Task: estimate the MACE-MPA-0+D3(BJ) (machine-learned potential) result for SnGeO4 (P-421m).
Answer: min. optical phonon freq. at Γ (imag. as negative) 118.3 cm-1

Task: estimate the DFT (PBEsol) result for AlNbO<sub>4</sub> (aluminum niobate) (No. 14) (at 3 GPa).
Answer: volume per atom 9.3 Å³ per atom

Q: What does rigid-ion Morse (force field) give for BaSrTi2O6 (Imm2) (remark: doubtful)?
A: The volume per atom is 12.5 Å³ per atom.

Task: estimate the DFT (PBE) result for InGaZnO4 (R3m) (+1% uniaxial strain along [11-20], other dimensions held).
Answer: strain energy 0.724 meV/atom and uniaxial stress σ (positive in tension) 2.249 GPa

Q: What does SCAN give for SiGe (No. 51) (at 1.5 GPa) (remark: without LO-TO splitting)?
A: The highest optical phonon frequency at Γ is 503 cm-1.
Measurements on Si0.5Ge0.5 (diamond-type random alloy, Fd-3m) find a highest zone-centre phonon of 490 cm⁻¹ (film, 300 K, Raman scattering).

Q: What does DFT (PBEsol) give for BaCaF4 (R-3m)?
A: The volume per atom is 16.5 Å³ per atom.

Q: What does HSE06@PBE give for HfSnO<sub>4</sub> (No. 65)?
A: The calculated direct gap E<sub>g</sub>,dir is 4.371 eV.

Task: estimate the DFT (PBEsol) result for Bi<sub>2</sub>SbTe<sub>3</sub> (No. 164).
Answer: volume per atom 31.2 Å³ per atom

Q: What does DFT (PBE) give for zinc-blende GaP (F-43m)?
A: The volume per atom is 21.0 Å³ per atom.
When it is measured, the volume is 20.24 Å³/atom (diffraction).

Q: What does PBEsol+D3(BJ) give for CSi<sub>2</sub>O<sub>6</sub> (No. 5)?
A: The electron band mass is 0.60 mₑ.

Task: estimate the PBE+U result for Ca<sub>3</sub>MnIrO<sub>6</sub> (No. 167).
Answer: volume per atom 12.6 Å³ per atom

Q: What does DFT (PBEsol) give for Sn<sub>2</sub>P (No. 141) (+2.25% biaxial strain in the (001) plane, other dimensions held)?
A: The mean NN distance is 2.746 Å, the distance from tin to the closest atom in its first coordination shell is 2.746 Å and the distance from tin to the furthest atom in its first coordination sphere is 3.101 Å.